Simulation summary

Crystal & Space group & Case & Functional & Remark & Calculated electronic band gap [eV] & observed \\
\hline
cubic SrSmAl4 & No. 216 & - & r²SCAN & 4f levels left out & 0.00 & - \\
hexagonal VSe & No. 194 & - & HSE & - & 2.69 & - \\
tetragonal ordered Cd0.2Zn0.8O & No. 119 & - & an optimally tuned hybrid with spin-orbit coupling & - & 2.27 & - \\
orthorhombic Si2(CN2)N2 & No. 32 & - & HSE & - & 5.95 & - \\
rhombohedral LiAsO3 & No. 161 & nonmagnetic calculation & HSE & - & 3.53 & - \\
hexagonal LaSeF & No. 194 & - & HSE & - & 2.63 & band gap = 2.81 eV (powder, diffuse reflectance) \\
monoclinic Sc5P2S4 & No. 12 & - & r²SCAN & - & 0.00 & - \\
CeIrGe3 & I4mm & - & r²SCAN & - & 0.00 & band gap = 0 eV (BaNiSn3 type, a metal, no gap) \\
orthorhombic NaCuSe2 & No. 58 & - & r²SCAN+rVV10 & - & 0.67 & - \\
tetragonal AgMg2GaS4 & No. 121 & - & HSE & - & 3.27 & - \\
orthorhombic Rb2ZnCl4 & No. 62 & - & HSE & - & 5.94 & - \\
rhombohedral CsSbF6 & No. 148 & - & HSE & - & 7.45 & - \\
n = 2 Ruddlesden–Popper Sr3Ti2O7 & - & - & HSE & - & 3.47 & band gap = 3.44 eV (powder, 295 K, diffuse reflectance) \\
orthorhombic ZrS5 & No. 63 & - & vdW-DF3-opt2 & - & 0.00 & - \\
Sr2GaGeP & P21/m & - & r²SCANh & - & 0.54 & - \\
orthorhombic La2PtO4 & No. 64 & - & r²SCAN & - & 0.86 & - \\